Simulation summary

Calculations on C₅H₈NO₃PS (P2₁/c) (under an applied pressure of 3 GPa) with r2SCAN+D3(BJ) yield a lattice parameter a of 7.358 angstrom, a b-axis length of 10.41 angstrom, a lattice parameter c of 8.832 angstrom, a density ρ of 1.899 g cm⁻³, a mean nearest-neighbour distance of 1.156 angstrom and a minimum first-shell distance around O of 1.010 angstrom.
With DFT-HSE06, we obtain for Rb₂GeBr₂I₂ (I4/mmm) a lattice parameter a of 5.536 angstrom, a lattice parameter c of 18.50 angstrom, a density ρ of 3.851 g cm⁻³, a mean nearest-neighbour distance of 3.109 angstrom, a minimum first-shell distance around Ge of 2.768 angstrom and a d_max from Ge to its first coordination shell of 3.011 angstrom.
With DFT-r2SCAN, we obtain for Au₆In₅ intermetallic (C2/m) (uniaxial strain ε = -4.5% along [100]) a lattice parameter a of 27.50 angstrom, a b-axis length of 4.580 angstrom, a lattice parameter c of 3.693 angstrom, a density ρ of 12.56 g cm⁻³, a mean nearest-neighbour distance of 2.729 angstrom and a minimum first-shell distance around Au of 2.715 angstrom.
Calculations on Ir₇Ni₂ intermetallic (P-31m) with DFT-PBEsol yield a lattice parameter a of 4.636 angstrom, a lattice parameter c of 6.470 angstrom, a density ρ of 20.17 g cm⁻³ and a mean nearest-neighbour distance of 2.626 angstrom.
With DFT-PBEsol, we obtain for Ir₅CoAl₄ intermetallic (P4/mmm) (under an applied pressure of 10 GPa) a lattice parameter a of 2.936 angstrom, a lattice parameter c of 14.79 angstrom, a density ρ of 14.69 g cm⁻³, a mean nearest-neighbour distance of 2.532 angstrom, a minimum first-shell distance around Al of 2.513 angstrom and a d_max from Al to its first coordination shell of 2.998 angstrom.
With r2SCAN+D3(BJ), we obtain for C₃H₆N₈ (P-1) a lattice parameter a of 6.127 angstrom, a b-axis length of 6.989 angstrom, a lattice parameter c of 7.869 angstrom, a density ρ of 1.808 g cm⁻³, a mean nearest-neighbour distance of 1.165 angstrom and a minimum first-shell distance around N of 1.014 angstrom.
Calculations on C₆NH₆Br₃ (P2₁/m) ((001) plane strained biaxially by -3%) with r2SCAN+D3(BJ) yield a lattice parameter a of 8.042 angstrom, a b-axis length of 6.301 angstrom, a lattice parameter c of 8.765 angstrom, a density ρ of 2.559 g cm⁻³, a mean nearest-neighbour distance of 1.303 angstrom and a minimum first-shell distance around H of 1.041 angstrom.
Calculations on MgHg₂SSe₂ (P3m1) with DFT-r2SCAN yield a lattice parameter a of 3.946 angstrom, a lattice parameter c of 9.749 angstrom, a density ρ of 7.773 g cm⁻³ and a mean nearest-neighbour distance of 2.759 angstrom.
As measured, SmCoSi (P4/nmm) at ambient pressure has a = 4.01, c = 6.776 Å. With DFT-PBEsol, we obtain for the samarium cobalt silicide SmCoSi (P4/nmm) (under an applied pressure of 9 GPa) a lattice parameter a of 3.787 angstrom, a lattice parameter c of 6.686 angstrom, a density ρ of 8.221 g cm⁻³, a mean nearest-neighbour distance of 2.462 angstrom, a minimum first-shell distance around Si of 2.239 angstrom and a d_max from Si to its first coordination shell of 2.239 angstrom.
With DFT-r2SCAN, we obtain for the gallium cobalt fluoride GaCoF₆ (R-3) (under an applied pressure of 5 GPa) a lattice parameter a of 4.706 angstrom, a lattice parameter c of 13.20 angstrom, a density ρ of 4.774 g cm⁻³, a mean nearest-neighbour distance of 1.887 angstrom, a minimum first-shell distance around Co of 1.896 angstrom and a d_max from Co to its first coordination shell of 1.896 angstrom.
Experimentally, EuCu2Si2 (ThCr2Si2 type, I4/mmm) at ambient pressure has a = 4.055, c = 9.918 Å (powder, 300 K, X-ray diffraction). With DFT-PBEsol, we obtain for the europium copper silicide EuCu₂Si₂ (I4/mmm) (under an applied pressure of 16 GPa) a lattice parameter a of 3.854 angstrom, a lattice parameter c of 9.561 angstrom, a density ρ of 7.840 g cm⁻³ and a mean nearest-neighbour distance of 2.421 angstrom.
Calculations on IrCo4Ni2 (R3m) (-3% biaxial strain in the (0001) plane) with DFT-r2SCAN yield a lattice parameter a of 2.475 angstrom, a lattice parameter c of 43.48 angstrom, a density ρ of 11.78 g cm⁻³, a mean nearest-neighbour distance of 2.461 angstrom, a minimum first-shell distance around Co of 2.449 angstrom and a d_max from Co to its first coordination shell of 2.639 angstrom.
Calculations on the chromium manganese arsenide CrMnAs₂ (Pmn2₁) with DFT-PBEsol yield a lattice parameter a of 3.244 angstrom, a b-axis length of 5.562 angstrom, a lattice parameter c of 6.110 angstrom, a density ρ of 7.736 g cm⁻³, a mean nearest-neighbour distance of 2.358 angstrom and a minimum first-shell distance around Cr of 2.357 angstrom.
With DFT-HSE06, we obtain for Rb₄ZnCdPbSn (Cm) a lattice parameter a of 8.654 angstrom, a b-axis length of 11.56 angstrom, a lattice parameter c of 6.782 angstrom, a density ρ of 4.140 g cm⁻³, a mean nearest-neighbour distance of 3.299 angstrom and a conventional-cell β of 90.92 °.
With DFT-r2SCAN, we obtain for SrNiRuGe2 (I-4m2) a lattice parameter a of 4.081 angstrom, a lattice parameter c of 11.16 angstrom, a density ρ of 7.014 g cm⁻³, a mean nearest-neighbour distance of 2.574 angstrom, a minimum first-shell distance around Sr of 3.264 angstrom and a d_max from Sr to its first coordination shell of 3.458 angstrom.
Calculations on Li₅HF₄ (R-3m) ((0001) plane strained biaxially by +3%) with DFT-HSE06 yield a lattice parameter a of 2.918 angstrom, a lattice parameter c of 34.48 angstrom, a density ρ of 2.189 g cm⁻³, a mean nearest-neighbour distance of 2.037 angstrom, a minimum first-shell distance around Li of 2.033 angstrom and a d_max from Li to its first coordination shell of 2.054 angstrom.
Calculations on the chromium nickel telluride Cr₅NiTe₈ (P2/m) ((001) plane strained biaxially by -1.5%) with DFT-PBEsol yield a lattice parameter a of 6.643 angstrom, a b-axis length of 3.833 angstrom, a lattice parameter c of 11.93 angstrom, a density ρ of 7.325 g cm⁻³, a mean nearest-neighbour distance of 2.652 angstrom and a minimum first-shell distance around Ni of 2.628 angstrom.
With HSE06+D3, we obtain for GeH8 (I-4m2) (at 1 GPa) (remark: doubtful: two programs disagree under rev-vdW-DF2) a lattice parameter a of 5.110 angstrom and a lattice parameter c of 7.113 angstrom.
As measured, C5H7N11O6 (P-1) has a = 6.843, b = 7.191, c = 12.012 Å (single crystal, 150 K, single-crystal X-ray diffraction, on the paper's own axes). Calculations on C₅H₇N₁₁O₆ (P-1) (under an applied pressure of 0.5 GPa) with r2SCAN+D3(BJ) yield a lattice parameter a of 6.823 angstrom, a b-axis length of 7.097 angstrom, a lattice parameter c of 11.75 angstrom, a density ρ of 1.911 g cm⁻³, a mean nearest-neighbour distance of 1.173 angstrom and a minimum first-shell distance around O of 1.217 angstrom.
Calculations on WPt5 (P4/mmm) (at 5 GPa) with DFT-r2SCAN yield a lattice parameter a of 2.748 angstrom, a lattice parameter c of 12.00 angstrom, a density ρ of 21.24 g cm⁻³, a mean nearest-neighbour distance of 2.739 angstrom, a minimum first-shell distance around W of 2.730 angstrom and a d_max from W to its first coordination shell of 2.748 angstrom.
Calculations on Mo₂RhCo intermetallic (P4/mmm) with DFT-r2SCAN yield a lattice parameter a of 2.682 angstrom, a lattice parameter c of 7.558 angstrom, a density ρ of 10.80 g cm⁻³ and a mean nearest-neighbour distance of 2.630 angstrom.
With DFT-r2SCAN, we obtain for YbPt₅ intermetallic (P6/mmm) (uniaxial strain ε = +0.8% along [0001]) a lattice parameter a of 5.305 angstrom, a lattice parameter c of 4.427 angstrom, a density ρ of 17.68 g cm⁻³, a mean nearest-neighbour distance of 2.734 angstrom, a minimum first-shell distance around Pt of 2.652 angstrom and a d_max from Pt to its first coordination shell of 2.691 angstrom.
Calculations on Ge₂C₃ (Imma) with r2SCAN+D3(BJ) yield a lattice parameter a of 2.566 angstrom, a b-axis length of 21.15 angstrom, a lattice parameter c of 4.515 angstrom, a density ρ of 4.914 g cm⁻³ and a mean nearest-neighbour distance of 1.730 angstrom.
With DFT-r2SCAN, we obtain for MgMnCu₄Zn₂ intermetallic (P4/mmm) a lattice parameter a of 4.194 angstrom, a lattice parameter c of 6.004 angstrom, a density ρ of 7.299 g cm⁻³ and a mean nearest-neighbour distance of 2.565 angstrom.